Simulation summary

With SevenNet-l3i5+D3(BJ) (machine-learned potential), we obtain for HfSe2 [Pca2_1, #29] a volume per atom of 21.9 Å³/atom.
Calculations on ordered CaGa1.5Al0.5 [Cm, #8] with r2SCAN yield a volume per atom of 21.3 Å³/atom.
Calculations on Ru2Y [P6_3/mmc, #194] with PET-OMat-S (machine-learned potential) yield a volume per atom of 17.8 Å³/atom.
Calculations on Pb6S2Te3Se [C2] with HSE06 yield a volume per atom of 31.0 Å³/atom.
With PET-OMAD-S (machine-learned potential), we obtain for GaRuSr2 [R3m, #160] a volume per atom of 32.2 Å³/atom.
Calculations on CrCuSe4Sn [Imma, #74] with PET-OMat-S (machine-learned potential) yield a volume per atom of 22.5 Å³/atom.
With MACE-MPA-0 (machine-learned potential), we obtain for ordered Mo0.5W0.5Ru2Ni2 [Amm2, #38] a volume per atom of 13.3 Å³/atom.
With PET-MAD-S 1.6 (machine-learned potential), we obtain for Ag6Ca3SiSn5 [Fmm2, #42] a volume per atom of 23.6 Å³/atom.
Calculations on AgZn2BO4 [I222] with MACE-MPA-0 (machine-learned potential) yield a volume per atom of 10.9 Å³/atom.
With r2SCAN, we obtain for ordered Pb4SnS4Te0.5Se0.5 [Amm2, #38] a volume per atom of 27.6 Å³/atom.
With SevenNet-l3i5 (machine-learned potential), we obtain for Co2MgSi [Immm, #71] a volume per atom of 11.6 Å³/atom.
With PET-OMat-S (machine-learned potential), we obtain for C4MoSi2Ta [P3m1, #156] a volume per atom of 12.0 Å³/atom.
With r2SCAN+D3(BJ)+SOC, we obtain for AgY5 [P4/mmm, #123] a volume per atom of 29.7 Å³/atom.
Calculations on Cl4Sc4Se3Te [Fmm2, #42] with HSE06+D3 yield a volume per atom of 26.3 Å³/atom.
With PBEsol, we obtain for Al6AuDy2Si4 [R-3m, #166] (remark: not the ground state) a volume per atom of 19.3 Å³/atom. Measurements on it find a volume of 19.61 Å³/atom (293 K, diffraction).
Calculations on BiTe3Y4 [Cmmm, #65] with PBEsol yield a volume per atom of 28.5 Å³/atom.
Calculations on BSTe [P-1, #2] with HSE06+D3 yield a volume per atom of 27.8 Å³/atom.
Calculations on Sn6SiGe3 [Imm2] with r2SCAN yield a volume per atom of 29.5 Å³/atom.
With EAM (force field), we obtain for δ-Al3Ni2 [P-3m1, #164] a volume per atom of 15.7 Å³/atom.
With HSE06, we obtain for Ag3AuIn2Ni6 [P3m1, #156] a volume per atom of 15.9 Å³/atom.
Calculations on GaAl4InP3Sb3 [Pm] with TM (remark: doubtful: the cell isn't fully relaxed) yield a volume per atom of 25.0 Å³/atom.
Calculations on Al5Ni4Ta [P4/mmm, #123] with PBEsol yield a volume per atom of 12.6 Å³/atom.
With PBEsol, we obtain for Ag3Al2Ga6InLa3 [F222, #22] a volume per atom of 20.3 Å³/atom.
Calculations on BaCa3Zr2Ti2O12 [R3m] with r2SCAN yield a volume per atom of 13.1 Å³/atom.
With r2SCAN+D3(BJ)-ATM, we obtain for Ba5OS5Sr [Cm, #8] a volume per atom of 29.9 Å³/atom.
With r2SCAN+SOC, we obtain for TiNbVIr [F-43m] a volume per atom of 14.9 Å³/atom.
With r2SCAN, we obtain for Hf2N5TiW2 [Imm2, #44] a volume per atom of 10.6 Å³/atom.
With r2SCAN, we obtain for NiAs-type ZrTe [P63/mmc] a volume per atom of 24.1 Å³/atom. Experiment gives it a volume of 22.49 Å³/atom (diffraction).
With HSE06, we obtain for CdCl2FK [P2_1/m, #11] a volume per atom of 26.7 Å³/atom.
Calculations on AlAu2LaZn [I-4m2, #119] with PET-OMAD-S (machine-learned potential) yield a volume per atom of 20.5 Å³/atom.
With PBEsol, we obtain for Pt4ZnCd2Al [Fmm2] a volume per atom of 15.4 Å³/atom.
With HSE06, we obtain for HfN4Sc3Ti [C2/m, #12] a volume per atom of 12.3 Å³/atom.